We ran RPBE on Sb2Si2O7 [Fd-3m] (remark: doubtful) and found that its hole effective mass m_h* harmonically averaged over directions is 1.996 mₑ. We ran DFT-LDA on ordered HgS0.8Te0.2 [I-4m2] and found that its formation energy from the elements is -0.23 eV atom⁻¹. When LiNbO3-type lithium tantalate is calculated with r2SCAN meta-GGA, the volume is 10.6 Å3/atom. As measured, it has a volume of 10.56 Å³/atom (diffraction). When ordered Si0.5Ge0.5 [R3m] (+0.8% biaxial strain parallel to (0001)) is calculated with DFT (PBEsol), the perpendicular strain ε_⊥ along the (0001) normal is -0.336 %. When a 2D slab of Sb2STe2 (biaxial in-plane strain ε = +1.5%) is calculated with r2SCAN+D3(BJ) (remark: doubtful), the valence band maximum below the vacuum level is 5.07 eV. When ordered In0.25Ga0.25Sc0.5N [P-42m] (in the InGaAl2N4 lattice) is calculated with GW (G₀W₀@PBE), the theoretical band-gap energy is 3.01 eV. When KNbO3 [Pm-3m] (+3% biaxial strain in the (001) plane) is calculated with DFT (PBE), the E_strained − E_unstrained is 27.30 meV/atom and the mean biaxial stress (tension positive) is 10.72 GPa. We ran revPBE on rubidium auride [Pm-3m] (-4.5% biaxial strain parallel to (001)) and found that its volume is 34.6 Å3/atom. Measurements on unstrained RbAu (Pm-3m) find a volume of 34.64 Å³/atom (diffraction).